According to PET-OMat-S (machine-learned potential), ZrRhPdCo (Pmmm) has a volume of 15.1 Å³ per atom.
According to PET-OMAD-S (machine-learned potential), monoclinic InAl<sub>2</sub>N<sub>2</sub>Sb (#8) has a volume of 18.0 Å³ per atom.
According to r2SCAN, orthorhombic tungsten semicarbide (#62) has a volume of 12.5 Å³ per atom.
At the PET-OMat-S (machine-learned potential) level, orthorhombic cadmium aluminum oxide (#74) shows a volume of 10.9 Å³ per atom.
At the rev-vdW-DF2 level, monoclinic hafnium(IV) chloride (#13) (+1% biaxial strain in the (001) plane) shows a volume of 27.4 Å³ per atom. As measured, unstrained HfCl4 (P2/c) has a volume of 27.35 Å³/atom (diffraction).
At the PBEsol level, tetragonal Cr<sub>2</sub>NiAu (#123) (-1.2% uniaxial strain along [110]) shows a volume of 12.7 Å³ per atom.
At the PBEsol level, rhombohedral HfCoNiSi<sub>3</sub> (#160) (+0.5% biaxial strain in the (0001) plane) shows a volume of 14.5 Å³ per atom.
At the PBEsol level, tetragonal Sc<sub>5</sub>Au<sub>3</sub> (#123) shows a volume of 20.3 Å³ per atom.